3R-AgInO2 by GGA-PBEsol -> bulk modulus 124 GPa
CuHg2TlSe4 (Cm, no. 8) by PET-OMAD-S (machine-learned potential) -> bulk modulus 51 GPa
ordered Cd0.5Hg0.5Se (P4/mmm, no. 123), in the CdHgS2 lattice by GGA-PBEsol -> bulk modulus 126 GPa
TiMo2Al2 (P4/mbm, no. 127) by r²SCAN -> bulk modulus 176 GPa
ordered In0.5Ga0.5Sb (P4/mmm, no. 123) by GGA-PBEsol -> bulk modulus 60 GPa
ordered Ga0.5Al0.5Se (P-6m2, no. 187) by PET-OMAD-S+D3(BJ) (machine-learned potential) -> bulk modulus 39 GPa
NaCl-type SnSe, input structure: Pmmn, No. 59 by rev-vdW-DF2 -> bulk modulus 51 GPa; vs measured: SnSe (alpha-SnSe, GeS type, orthorhombic Pnma): bulk modulus = 31.1 GPa (synchrotron powder XRD in DAC)
SbI3 (P-31m) by rVV10 -> bulk modulus 15 GPa
Ni2HfGe2 (I4/mmm) by SevenNet-l3i5 (machine-learned potential) -> bulk modulus 159 GPa
TaMoCo8Al2 (P3m1, no. 156) by r²SCAN (remark: doubtful) -> bulk modulus 182 GPa
Al3NP2 (P3m1, no. 156), in the Ga3NP2 lattice by PET-OMat-S (machine-learned potential) -> bulk modulus 84 GPa
AgSbTe2 (Cmmm, no. 65), in the AuSbTe2 lattice by r²SCAN -> bulk modulus 65 GPa; vs measured: unstrained AgSbTe2 (Fm-3m): bulk modulus = 45 GPa
CdAl2O4 (P-42m, no. 111) by GGA-PBEsol -> bulk modulus 109 GPa
Ti2CdI4 (C2/m, no. 12) by SOGGA -> bulk modulus 16 GPa
NiAs-type NbS, starting prototype: NiAs by PET-MAD-S 1.6 (machine-learned potential) -> bulk modulus 165 GPa
Sn5C3Ge2 (P3m1, no. 156) by PET-MAD-S 1.6 (machine-learned potential) -> bulk modulus 81 GPa
BaCaSbBr (R-3m, no. 166) by GGA-PBEsol -> bulk modulus 31 GPa
Ca2Pt2Zn (Immm, no. 71) by GGA-PBEsol -> bulk modulus 89 GPa
IrAu5 (C2/m, no. 12) by PET-OMat-S (machine-learned potential) -> bulk modulus 156 GPa
Ti3Mo5 (Pbam, no. 55) by PET-MAD-S 1.6 (machine-learned potential) -> bulk modulus 172 GPa
rock-salt InN (Fm-3m) by GGA-PBEsol -> bulk modulus 179 GPa; vs measured: bulk modulus = 170 GPa (rocksalt)
Sr4RhAg3 (R-3m, no. 166) by GGA-PBEsol -> bulk modulus 38 GPa
CoAg2 (I4/mmm) by MACE-MPA-0 (machine-learned potential) -> bulk modulus 107 GPa
ordered GaInTe2.5Se0.5 (P1, no. 1) by PET-OMat-S (machine-learned potential) -> bulk modulus 19 GPa
Na2PdNiH6 (P-3m1, no. 164) by GGA-PBEsol -> bulk modulus 38 GPa
Li3VO4 (I4/mmm, no. 139) by GGA-PBEsol -> bulk modulus 113 GPa
Y4SnPTe2 (Imma) by r²SCAN -> bulk modulus 66 GPa
Hf2NbMo3 (R-3m, no. 166) by PET-MAD-S 1.6 (machine-learned potential) -> bulk modulus 170 GPa
SnCo2SeS2 (C2/m, no. 12) by PET-OMat-S (machine-learned potential) -> bulk modulus 69 GPa
Mn3Ni7 (C2/m, no. 12) by MACE-MPA-0 (machine-learned potential) (remark: not the ground state) -> bulk modulus 169 GPa
ZrRu7 (Fm-3m, no. 225) by r²SCAN -> bulk modulus 286 GPa
La2GeBr2 (R-3m, no. 166) by optB88-vdW -> bulk modulus 26 GPa